DFT results

crystal	symmetry	system	theory	remark	result	measured
Ba3Y4O9	R3	Au substituting for Y (site 4 of 4), 6.25% Au	HSE	doubtful	calculated largest gap near E$_{F}$ 2.323 eV	undoped Ba3Y4O9 (R3): band gap 5.59 eV (powder, diffuse reflectance)
CsCl-type ruthenium monosilicide	-	In on the Si site, 1 in 16	SOGGA	-	electronic DOS in a window of about ±0.4 eV centered on the Fermi energy 0.163 states/eV per atom	-
In$_{2}$ZrTe$_{3}$	C2/m, monoclinic	-	r²SCAN	-	average volume per atom 31.9 Å³/atom	-
Zr$_{2}$PdAl	-	(110)-cut slab, about 11 Å thick	HISS	-	electronic DOS in a window of about ±0.2 eV centered on the Fermi energy 0.444 states/eV per atom	-
Cd$_{2}$Hg$_{3}$Zn$_{2}$Te$_{7}$	Cm, monoclinic	neutral Zn vacancy defect (site 1 of 2), 42-atom cell, from the pure elements	AM05	doubtful: it includes the strain energy of another functional's geometry	defect formation energy 1.95 eV	-
Pd$_{2}$GaS$_{3}$	Cm, monoclinic	-	r2SCAN-L	-	calculated bandgap energy 0.00 eV	-
Fe3Co4NiB4	Amm2	Cu substituting for Co (next to 4 B, 2 Co and 9 Fe), 1 in 12	HSE	-	substitution energy E$_{sub}$ 1.06 eV	-
Co3Ga2Al	P4/mmm	-	r²SCAN	-	average volume per atom 11.4 Å³/atom	-
Hf$_{2}$SnSSe$_{5}$	Cm, monoclinic	freestanding sheet, 1 layer	HSE06+D3	-	cleavage energy E$_{cl}$ 0.22 J m-2	-
α-cristobalite silica	-	Nb on the Si site, 25% Nb	LDA	-	total spin moment per cell 1 μB; largest on-site spin moment 0.593 μB	-
Hf$_{2}$ZrAgN	P4/mmm, tetragonal	-	HSE12s	-	electronic DOS in a window of about ±0.4 eV centered on the Fermi energy 0.389 states/eV per atom	-
(100)-oriented YNiP$_{2}$ surface	I$\bar{4}$m2, tetragonal	9.4 Å film	HSE	-	electronic DOS in a window of about ±0.2 eV centered on the Fermi energy 0.332 states/eV per atom	-
TlSO2F	P21/m	-	HSE	-	crystal density 4.684 g/cm^3; mean NN distance 1.817 angstrom; unit-cell parameter a 4.761 angstrom; lattice constant b 6.106 angstrom; unit-cell edge length c 7.269 angstrom; ∠(a, c) of the conventional cell 105.3 degrees	-
CsHO	Cmc21	-	HSE	-	compression modulus 13 GPa	-
Hf$_{2}$Nb$_{2}$Zn	I4/mmm, tetragonal	-	optPBE-vdW	-	E$_{f}$ -0.10 eV/atom	-
(10$\bar{1}$0)-oriented Ni$_{3}$In surface	P6$_{3}$/mmc, hexagonal	4.6 Å film	PBEsol+SOC	-	work function Φ 4.52 eV	-
(11$\bar{2}$0)-oriented La$_{2}$ZnPtO$_{6}$ surface	R$\bar{3}$, rhombohedral	8.5 Å film	SevenNet-0 (machine-learned potential)	-	surface energy 0.86 J m-2	-
BaNCOI	Pnma	(001) surface, 17.7 Å film	HSE12s	-	conduction band minimum below the vacuum level 1.44 eV	-
potassium hexabromoosmate (K$_{2}$OsBr$_{6}$)	C2/m, monoclinic	-	PBEsol+SOC	-	magnetic moment 0.16 Bohr magnetons per atom	-
(110)-oriented TiTa$_{2}$Ru$_{4}$Al surface	P4/mmm, tetragonal	8.7 Å film	HSEsol	doubtful: it includes the strain energy of another functional's geometry	surface energy 2.76 J m-2	-
FeCoSi	-	(010)-cut slab, about 7 Å thick, with Hf for the outermost Co	HSE	doubtful	work function Φ 3.40 eV	-
Sc$_{4}$CoNi$_{3}$	P4/mmm, tetragonal	-	r²SCAN	doubtful	wavenumber of the lowest-lying optical phonon at the Brillouin zone centre (negative if imaginary) 80.17 cm⁻¹	-
(001)-oriented K$_{2}$SCl$_{6}$ surface	C2/m, monoclinic	11.1 Å film	LDA	doubtful: it includes the strain energy of another functional's geometry	surface energy 0.13 J m-2	-
Zn2Al2InMnS8	C2/m	-	GGA-PBEsol	-	calculated bandgap energy 0.00 eV	-